First-principles data

ordered MgS0.5Se0.5 (P4/mmm) / PBE / orientationally averaged effective hole mass (harmonic average): 0.405 m_e
TiSiC2 (P-4m2) / PBEsol / orientationally averaged effective hole mass (harmonic average): 1.176 m_e
LiBiO3 (R-3) / PBEsol / orientationally averaged effective hole mass (harmonic average): 2.827 m_e
Pb2HfTiO6 (P4/mmm) / LAK (remark: doubtful) / orientationally averaged effective hole mass (harmonic average): 1.671 m_e
Sn2CO6 (C222) / PBEsol (remark: doubtful) / orientationally averaged effective hole mass (harmonic average): 4.787 m_e
AgAuS (Cmcm) / PBEsol / orientationally averaged effective hole mass (harmonic average): 0.120 m_e / GH: 13.19 GPa / VRH Young's modulus: 35.60 GPa / Poisson's ratio (Voigt–Reuss–Hill average): 0.349 / longitudinal acoustic velocity (polycrystalline average): 2.465 km/s
GaAl2N3 (P3m1) / PBEsol (remark: doubtful) / orientationally averaged effective hole mass (harmonic average): 0.573 m_e
S (sulfur) (P3221), at 1.5 GPa / LDA (remark: doubtful) / orientationally averaged effective hole mass (harmonic average): 0.443 m_e
WS3 (tungsten trisulfide) (P-421m), at 1 GPa / PBE+D3(BJ) / orientationally averaged effective hole mass (harmonic average): 0.769 m_e
LaBiAl2O6 (P-3m1), on the lattice of LaYAl2O6 / revPBE / orientationally averaged effective hole mass (harmonic average): 1.924 m_e
InGaZnO4 (R3m), +1.6% biaxial strain in the (0001) plane, other dimensions held / r2SCAN+rVV10 (remark: doubtful) / orientationally averaged effective hole mass (harmonic average): 1.189 m_e
Sr2ZrSnO6 (I4/m), +1% biaxial strain in the (110) plane / PBE (remark: doubtful) / orientationally averaged effective hole mass (harmonic average): 2.121 m_e
AsAlO3 (R3m), at 6 GPa / r2SCAN / orientationally averaged effective hole mass (harmonic average): 1.380 m_e
MgGeO3 (magnesium metagermanate) (C2/m) / revPBE+D3(BJ) / orientationally averaged effective hole mass (harmonic average): 3.008 m_e
ordered In0.75Al0.25N (Cm) / TPSS (remark: doubtful: the gap is so narrow that the bands may be inverted) / orientationally averaged effective hole mass (harmonic average): 0.120 m_e
YSc2InN4 (I4/mmm) / PBEsol (remark: doubtful) / orientationally averaged effective hole mass (harmonic average): 0.431 m_e
ordered Ti0.5Zr0.5S2 (P3m1), +1.5% uniaxial strain along [11-20], other dimensions held / WC (remark: doubtful: the gap is so narrow that the bands may be inverted) / orientationally averaged effective hole mass (harmonic average): 0.558 m_e
In6P5As (C222), -2.4% biaxial strain in the (001) plane / r2SCAN+D3(BJ) / orientationally averaged effective hole mass (harmonic average): 0.151 m_e
BAl3N4 (P3m1) / r2SCAN / orientationally averaged effective hole mass (harmonic average): 0.736 m_e
HfSnS2Se2 (P3m1) / PBE+D3(BJ) / orientationally averaged effective hole mass (harmonic average): 0.316 m_e
ordered MoS1.5Se0.5, sheet, +1.5% uniaxial strain along a shortest lattice vector, other dimensions held / r2SCAN / orientationally averaged effective hole mass (harmonic average): 2.357 m_e / strain energy Es: 2.540 meV atom⁻¹ / in-plane uniaxial stress (+ tensile, − compressive): 1.917 N/m
Cd3ZnSSe3 (Cm), +3% biaxial strain in the (001) plane / PBEsol / orientationally averaged effective hole mass (harmonic average): 0.215 m_e / strain energy Es: 9.217 meV atom⁻¹ / average in-plane normal stress (+ tensile, − compressive): 1.972 GPa
Mg3ZnO4 (Pm-3m), +0.75% shear strain between [001] and [110] / PBE (remark: doubtful) / orientationally averaged effective hole mass (harmonic average): 0.817 m_e
Sc3Al2InN6 (Pmm2) / mBJ / orientationally averaged effective hole mass (harmonic average): 0.529 m_e
WZ gallium arsenide / PBEsol+D3(BJ) / orientationally averaged effective hole mass (harmonic average): 0.094 m_e / GH: 42.16 GPa / VRH Young's modulus: 105.7 GPa / elastic stiffness c11: 133.8 GPa / elastic stiffness c12: 47.80 GPa; vs experiment: GaAs (F-43m): hole mass = 0.47 m_e (averaged mass), shear modulus = 46.6 GPa; GaAs (zincblende, F-43m): Young's modulus = 120 GPa
MgScS2I (I-4m2) / PBE / orientationally averaged effective hole mass (harmonic average): 1.022 m_e / GH: 11.78 GPa / VRH Young's modulus: 32.71 GPa / elastic stiffness c11: 53.58 GPa / elastic stiffness c12: 45.69 GPa
InCu7O4 (R-3m) / PBE (remark: doubtful: the gap is so narrow that the bands may be inverted) / orientationally averaged effective hole mass (harmonic average): 4.195 m_e
WMoSe2Te2 (P-6m2), +2.4% biaxial strain in the (0001) plane / r2SCAN+rVV10 (remark: doubtful: the gap is so narrow that the bands may be inverted) / orientationally averaged effective hole mass (harmonic average): 0.591 m_e
In2GaAl3P6 (P-4m2), -3% biaxial strain in the (110) plane, other dimensions held / PBE / orientationally averaged effective hole mass (harmonic average): 0.282 m_e
SrSe (strontium selenide) (Fm-3m), +3.6% shear strain between [001] and [110] / LDA / orientationally averaged effective hole mass (harmonic average): 0.401 m_e / strain energy Es: 2.569 meV atom⁻¹ / shear stress: 0.794 GPa
ordered InSe0.5S0.5 (P-3m1) / r2SCAN+D3(BJ) / orientationally averaged effective hole mass (harmonic average): 0.259 m_e
Al5P3As2 (I-4m2) / r2SCAN / orientationally averaged effective hole mass (harmonic average): 0.356 m_e